First-principles data

| crystal | space group | case | measured | method | remark | result |
|---|---|---|---|---|---|---|
| cubic sodium tantalate | Pm-3m, No. 221 | +3% [110]/[001] shear strain | - | vdW-DF-C09 | - | electron effective mass m* 0.39 mₑ |
| Mo2SSe3 | - | sheet, +0.8% uniaxial strain along a shortest lattice vector | - | HSE06@PBE | doubtful | ionisation energy 5.40 eV |
| Ge1 Si7 | R3m, No. 160 | -1.5% equibiaxial strain in (0001) | - | DFT (LDA) | - | avg. in-plane stress (+ = tension) -3.404 GPa |
| Ta2Mo2Co11Ni | Amm2 | -2.25% biaxial strain in the (001) plane | - | DFT-PBEsol | - | length of lattice vector a 7.955 angstrom; unit-cell edge length b 4.965 angstrom; lattice parameter c 8.924 angstrom; density 11.88 g cm⁻³; mean nearest-neighbour distance 2.420 angstrom; shortest Ta nearest-neighbour distance 2.483 angstrom |
| C1 Si2 Sn1 Te8 | P3m1, No. 156 | - | - | PET-OMAD-S (machine-learned potential) | doubtful: it includes the strain energy of another functional's geometry | ΔE_f 0.63 eV/atom |
| Cr1 Ge1 Li2 S6 | R3, No. 146 | - | - | PET-OMat-S (machine-learned potential) | - | minimum optical phonon frequency ω_min at the Γ point (imaginary modes negative) -83.56 cm^-1 |
| Cd4 Se1 Te3 | R3m, No. 160 | 2 GPa | - | RPBE | - | computed band gap E_g 0.52 eV |
| Hf3 O8 Sn1 | Amm2, No. 38 | +3.6% equibiaxial strain in (001) | - | DFT-r2SCAN | - | computed E_g (direct) 2.962 eV |
| Al2 Ga1 N4 Sc1 | Pm, No. 6 | +1.5% equibiaxial strain in (010) | - | DFT-HSE06 | - | computed band gap E_g 4.31 eV |
| Ni1 Ru2 Si6 | I4/mmm, No. 139 | - | - | DFT-PBEsol | - | atomic volume 14.2 Å³/atom |
| YScAlN3 | P3m1 | - | - | optB88-vdW | - | VRH shear modulus G 108.0 GPa; polycrystalline Young's modulus (Hill) 272.4 GPa; elastic stiffness constant C11 347.0 GPa; elastic stiffness constant C12 128.8 GPa; elastic stiffness constant C13 86.22 GPa |
| C1 Ge1 Pb1 Sn1 | Pmm2, No. 25 | - | - | DFT-PBEsol | - | atomic volume 23.8 Å³/atom |
| rock salt zinc oxide | Fm-3m, No. 225 | +4.5% equibiaxial strain in (001) | - | rigid-ion Morse (force field) | - | E_strain 32.29 meV atom⁻¹; avg. in-plane stress (+ = tension) 11.11 GPa |
| ScYSi2O7 | C2 | - | - | SevenNet-l3i5 (machine-learned potential) | - | atomic volume 12.5 Å³/atom |
| Bi1 Sb1 Se1 Te2 | R3m, No. 160 | - | - | PET-OMat-S+D3(BJ) (machine-learned potential) | - | ΔE_f -0.25 eV/atom |
| Ge1 Si1 Ti2 | C2/m, No. 12 | +2.4% equibiaxial strain in (001) | - | RPBE | - | density of states within about 0.2 eV of the Fermi energy 0.592 states/eV per atom; avg. in-plane stress (+ = tension) 2.921 GPa |
| O6 Ti1 Y3 | P-62m, No. 189 | - | - | DFT-r2SCAN | - | density of states within about 0.2 eV of the Fermi energy 0.401 states/eV per atom; spin polarization near E_F 82.02 %; highest spin magnetic moment among all atomic sites 0.665 μB |
| Mo3 N4 W1 | P3m1, No. 156 | P3m1 chemical order, 12% hetero-pairs | - | DFT-PBEsol | doubtful: it includes the strain energy of another functional's geometry | ΔE vs. P-6m2 order -18.49 meV atom⁻¹ |
| W2Nb2Se7Te | Pm | +1.5% biaxial strain in the (001) plane | - | r²SCAN+D3(BJ) | - | density of states within about 0.4 eV of the Fermi energy 0.415 states/eV per atom; E_strain 5.748 meV atom⁻¹; avg. in-plane stress (+ = tension) 2.842 GPa |
| CuAu-ordered AlInAs2 | P-4m2 | +2.4% biaxial strain in the (001) plane | - | DFT-PBEsol | - | harmonic average of the effective mass of holes over crystal directions 0.100 mₑ; E_strain 7.690 meV atom⁻¹; avg. in-plane stress (+ = tension) 1.987 GPa |
| K1 Li7 O4 | P-43m, No. 215 | - | - | HSE06@PBE | - | computed band gap E_g 5.45 eV |
| Bi1 O3 Ru1 | R3c, No. 161 | - | - | PET-OMat-S (machine-learned potential) | - | atomic volume 12.4 Å³/atom |
| Ge2 Pb1 Si1 | Pmm2, No. 25 | uniaxially strained by +1.5% along [100] | - | LAK | - | atomic volume 28.1 Å³/atom |
| W2S3Se | P3m1 | +2% uniaxial strain along [11-20] | - | HSE06@PBE | - | computed band gap E_g 1.26 eV |
| Al1 O2 Se2 V1 | P-6m2, No. 187 | - | - | PBE+D3(BJ) | - | density 5.086 g cm⁻³; mean nearest-neighbour distance 2.364 angstrom; length of lattice vector a 2.767 angstrom; lattice parameter c 13.19 angstrom; average nearest-neighbor distance at the 12-coordinate Al site 2.912 angstrom |
| LiOsO3 | R-3c | +1.5% biaxial strain in the (0001) plane | - | PET-OMAD-S (machine-learned potential) | - | atomic volume 9.9 Å³/atom |
| CuPt-ordered Ga2AsSb | - | under uniaxial strain of +3% in the [0001] direction, other dimensions fixed | - | DFT-r2SCAN | doubtful | density of states within about 0.2 eV of the Fermi energy 0.014 states/eV per atom |
| beta-tridymite silica | - | +1.2% equibiaxial strain in (0001) | unstrained SiO2 (P63/mmc): volume 15.23 Å³/atom (diffraction) | PET-OMat-S+D3(BJ) (machine-learned potential) | - | atomic volume 17.4 Å³/atom |
| H2 Pd2 Th1 | P6/mmm, No. 191 | - | - | DFT (LDA) | - | atomic volume 13.0 Å³/atom |
| LiNbO3 | R3m | - | LiNbO3 (R3c): smallest direct gap 3.9 eV (single crystal, 298 K, direct transition) | DFT-HSE06 | - | computed E_g (direct) 5.086 eV |
| F4 Pb1 Sr1 | R-3m, No. 166 | - | - | SevenNet-l3i5 (machine-learned potential) | - | atomic volume 17.4 Å³/atom |
| GeZn2O3 | P3m1 | - | - | DFT-PBEsol | - | minimum optical phonon frequency ω_min at the Γ point (imaginary modes negative) -49.45 cm^-1 |